Calculated properties

A neutral Al vacancy in Ti4Al2CN (P-3m1) (32-atom cell) was studied in r2SCAN, where its density of electronic states g(E) within roughly 0.4 eV on either side of the Fermi level equals 0.513 states/eV per atom.

ZrTiS2 (P4mm, tetragonal) was studied in RPBE, where its density of electronic states g(E) within roughly 0.2 eV on either side of the Fermi level equals 0.768 states/eV per atom and its mean Fermi speed equals 4.184 10⁵ m/s.

Within WC, the (001) orthorhombic PtSi surface (Pnma, orthorhombic) (14.9 Å thick layer) (remark: doubtful: it includes the strain energy of another functional's geometry) is found to have a surface formation energy of 1.83 J/m².

Within PBE, the (010) surface of CoNiSi2 (Pmn21) (15.6 Å film) is found to have a surface formation energy of 2.56 J/m².

Within AM05, Hg4Se3S (P-43m, cubic) is found to have a V/N of 29.1 Å^3/atom.

A neutral Ga self-interstitial (Ga_{i}) in InGa3AlAs5 (Cm, monoclinic) (30-atom simulation cell) was studied in r2SCAN (remark: doubtful), where its total spin moment per cell equals 0.332 Bohr magnetons and its largest local spin magnetic moment μ_spin equals 0.021 Bohr magnetons.

the (110) antifluorite Li2Se surface (12.8 Å thick layer) was studied in PBE, where its electron affinity χ equals 2.10 eV.

The (110) surface of Cu4OSe (P-43m) (6.6 Å film) was studied in MACE-MPA-0 (machine-learned potential), where its surface formation energy equals 0.37 J/m².

Within r2SCAN+rVV10, Ge2InSbTe5 (P3m1, trigonal) is found to have a lattice parameter along the a axis of 4.208 Å and a unit cell dimension c of 17.43 Å.

the (110) InLiO surface (P4/mmm, tetragonal) (8.6 Å thick layer) was studied in PW91, where its work function equals 4.18 eV.

Within r2SCAN, CuAu-ordered AlGaAs2 (P-4m2) is found to have a computed bandgap energy of 1.36 eV.

Within r2SCAN, the (100) surface of Ag2GeO3 (Pmmn) (7.6 Å film) (remark: doubtful: so small a gap may close between the k-points) is found to have a computed bandgap energy of 0.08 eV. Experiment gives bulk Ag2GeO3 (phase not stated) a band gap of 1.8 eV.

rock-salt PbTe (Fm-3m, cubic) was studied in PBE, where its GH equals 24.08 GPa, its VRH Young's modulus equals 59.75 GPa, its elastic modulus C11 equals 104.6 GPa, its elastic modulus C12 equals 5.31 GPa, its elastic modulus C44 equals 14.15 GPa and its Poisson's ratio (Voigt–Reuss–Hill average) equals 0.241. In experiments on it, the shear modulus is 22.6 GPa, the Young's modulus is 56.9 GPa, the C11 is 107.5 GPa (single crystal), the C12 is 7 GPa (single crystal, 300 K), the C44 is 13.43 GPa (single crystal, 303.2 K) and the Poisson's ratio is 0.26.

A two-dimensional crystal of HfZrSe4 (P21/m, monoclinic) (thickness 1 layer) was studied in LDA, where its directional harmonic mean hole mass ⟨1/mh*⟩⁻¹ equals 0.155 m0.

Within PBE, the (11-20) surface of PdNi (R-3m) (4.0 Å film) is found to have a surface formation energy of 1.75 J/m².

Within LDA, Mn3ZnN (Pm-3m, cubic) is found to have a magnetic moment of 0.68 μB/atom.

Within HSE06, a two-dimensional crystal of SnSb2Te4 (R-3m, rhombohedral) (2-layer-thick film) is found to have a computed bandgap energy of 0.59 eV.

the (111) vacancy-ordered double perovskite Rb2TiCl6 surface (Fm-3m, cubic) (11.4 Å thick layer) was studied in PBEsol, where its ionization potential equals 6.66 eV.

Within PW91, a neutral Si vacancy in HfSiO4 (I41/amd) (36-atom cell, from the pure elements) (remark: doubtful: it includes the strain energy of another functional's geometry) is found to have an E_f of 14.21 eV.

Within PBEsol, CaCu5-type LaCu5 (P6/mmm, hexagonal) is found to have a density of electronic states g(E) within roughly 0.4 eV on either side of the Fermi level of 0.618 states/eV per atom.

Within LDA, the (100) WGeSi surface (I4mm, tetragonal) (8.2 Å thick layer) is found to have a density of electronic states g(E) within roughly 0.2 eV on either side of the Fermi level of 0.549 states/eV per atom.

the (100) Mg2SnSiN4 surface (I-4, tetragonal) (11.8 Å thick layer) was studied in PBEsol, where its electron affinity χ equals 5.08 eV.

Within vdW-DF-cx, TiPBr (Pmmn, orthorhombic) (remark: doubtful: the average over energy may be far from the value at the Fermi level itself, and can even change the other way) is found to have a density of electronic states g(E) within roughly 0.4 eV on either side of the Fermi level of 0.265 states/eV per atom.

Within SevenNet-l3i5 (machine-learned potential), HfTi2VO8 (P-1, triclinic) is found to have an incompressibility of 216 GPa.